Fe₂Pd₃Pt₂Ni in Amm2, no. 38 (uniaxial [010] strain of -4.5%) was studied in SOGGA (remark: doubtful), where its energy relative to the unstrained cell equals 29.07 meV/atom.
Within PBEsol, Co₂Ga₂Ge in P3̄m1, no. 164 (+2% (0001) biaxial strain, out-of-plane dimension fixed) is found to have a density of states within about 0.2 eV of the Fermi level of 0.725 states/eV per atom, an energy relative to the unstrained cell of 12.17 meV/atom and a mean in-plane stress, positive in tension of 7.080 GPa.
barium hexafluorozirconate in Fm3̄m, no. 225 (under biaxial strain of -0.75% in the (110) plane) was studied in PET-OMAD-S (machine-learned potential), where its volume equals 24.0 Å³ per atom. Experimentally, unstrained BaZrF6 (Cmme) has a volume of 15.02 Å³/atom (293 K, diffraction).
V₂Pt₃S₆Se₄ in P3m1, no. 156 (cell parameters taken from Nb₂Pt₃S₆Se₄) was studied in HSE06+D3(BJ), where its computed band gap equals 0.00 eV.
Within PBEsol, NaBaCoH₆ in F4̄3m, no. 216 (under +1.12% shear between [110] and [001]) (remark: doubtful) is found to have a mean electron effective mass of 0.93 electron masses.
Within PBEsol, Ta₇Cr in I4/mmm, no. 139 (cell parameters taken from V₇Cr) is found to have an elastic constant C33 of 732.8 GPa, an elastic constant C44 of 126.0 GPa, a Poisson's ratio (Hill average) of 0.394, a longitudinal speed of sound in a polycrystal of 5.785 km/s, a transverse speed of sound in a polycrystal of 2.424 km/s and an elastic Debye temperature of 350.0 K.
Within optPBE-vdW, NbPd₇ in Fm3̄m, no. 225 (under an applied pressure of 3 GPa) is found to have a bulk modulus of 194 GPa.
Within mBJ, trigonal Se in P3121 (+3% shear strain between [11-20] and [0001]) is found to have a hole mass (harmonic mean over directions) of 0.564 m_e and a median energy of the optical transitions of 4.315 eV. Measurements on unstrained Se (trigonal, P3121) find a hole mass of 1.4 m_e (density-of-states).
BaSrAgSb in F4̄3m, no. 216 (cell parameters taken from BaSrAgBi) was studied in PBEsol, where its computed band gap equals 0.15 eV.
Sc₂V₂O₇ in C2/m, no. 12 (FM state) was studied in PBEsol, where its formation energy equals -3.00 eV per atom.
Within WC, InGa2BP4 in P-4m2 (remark: doubtful: it includes the strain energy of another functional's geometry) is found to have a formation energy of -0.14 eV per atom.
Within HSE06, UCuSb₂ in P4/nmm, no. 129 is found to have a computed band gap of 0.00 eV.
Within PET-OMat-S+D3(BJ) (machine-learned potential), GeGaSbSe in P3m1, no. 156 is found to have an elastic constant C44 of 20.04 GPa and a Poisson's ratio (Hill average) of 0.235.
Within PET-OMat-S (machine-learned potential), CuCoGe in P6̄2m, no. 189 is found to have a volume of 12.8 Å³ per atom.
Al₅N₃P₂ in I4/mmm, no. 139 was studied in PBEsol, where its density of states within about 0.2 eV of the Fermi level equals 0.158 states/eV per atom.
TiMoRu2 in P4/mmm (+1.6% biaxial strain in the (100) plane, other dimensions held) was studied in AM05, where its mean Fermi velocity equals 4.106 10⁵ m/s.
In₄B₃As₇ in R3m, no. 160 was studied in LDA, where its density of states within about 0.4 eV of the Fermi level equals 0.083 states/eV per atom.
Within MACE-MPA-0 (machine-learned potential), Al4Sb3Se in Cmmm (remark: without LO-TO splitting) is found to have a highest zone-center phonon frequency of 255 cm⁻¹.
Within HSE12, IrPt₅ in C2/m, no. 12 (under an applied pressure of 12 GPa) is found to have a computed band gap of 0.00 eV.
Sc₂Ti₂BiSb in I4mm, no. 107 was studied in PBEsol, where its bulk modulus equals 93 GPa.
Within PET-OMat-S (machine-learned potential), Fe₃Co₄Ni₅ in Pmm2, no. 25 is found to have a bulk modulus of 178 GPa.
Within BEEF-vdW, TaPt6Pb in Cmmm (P4/mmm order) is found to have a density of states within about 0.4 eV of the Fermi level of 0.556 states/eV per atom.
Within LDA, chalcopyrite cadmium silicon phosphide (under biaxial strain of -0.75% in the (001) plane) is found to have a hole mass (harmonic mean over directions) of 0.263 m_e. Experiment gives unstrained CdSiP2 (chalcopyrite, I-42d) a hole mass of 0.7 m_e.
Within HISS+SOC, C₆H₁₄N₂Te₁₀ in P1̄, no. 2 (uniaxially strained by -2.4% along [100], zero transverse strain) is found to have a computed smallest direct gap of 1.707 eV.
Cd₂SnZn₂Te₅ in Cm, no. 8 (ordered, space group Cm, 53% unlike pairs) was studied in PBEsol (remark: doubtful: the cells may differ in a second way, such as a distortion that only some of them made, so their differences needn't come from the stated change), where its energy relative to the Imm2 order equals -4.983 meV/atom.
V₂Pd₂GeSi in Pmc2₁, no. 26 (cell parameters taken from Ta₂Pd₂GeSi) was studied in AM05, where its density of states within about 0.4 eV of the Fermi level equals 0.989 states/eV per atom, its spin polarisation near the Fermi level equals 34.95 % and its largest spin moment on one atom equals 0.905 μB.
Within HSEsol, Ti2Fe2Ir2AlGa in P-4m2 is found to have a computed smallest direct gap of 1.440 eV.
Within HSE12s, In₃GaAsSb₃ in Pm, no. 6 is found to have a computed band gap of 0.21 eV.
Within PET-OMat-S (machine-learned potential), AgLiMnAsTe4 in I-4 is found to have a formation energy of -0.20 eV per atom.
ScTi₂VO₆ in R3, no. 146 (ordered, space group R3, 88% unlike pairs) was studied in mBEEF, where its density of states within about 0.4 eV of the Fermi level equals 0.424 states/eV per atom, its spin polarisation near the Fermi level equals 79.47 % and its largest spin moment on one atom equals 2.448 μB.
LiLu2NbO6 in P21/c (on the lattice of LiLa2NbO6) was studied in PBEsol (remark: doubtful), where its mean electron effective mass equals 1.56 electron masses.
LuCoGa₅ in P4/mmm, no. 123 (uniaxial [110] strain of -1.6%) was studied in r2SCAN, where its mean transverse strain equals 0.427 %.